Ta5Ga2Sn (I4/mcm): theory against experiment

Band gap. Measurements give 0 eV (a metal, no gap). Calculations give 0.00 eV with r2SCAN meta-GGA.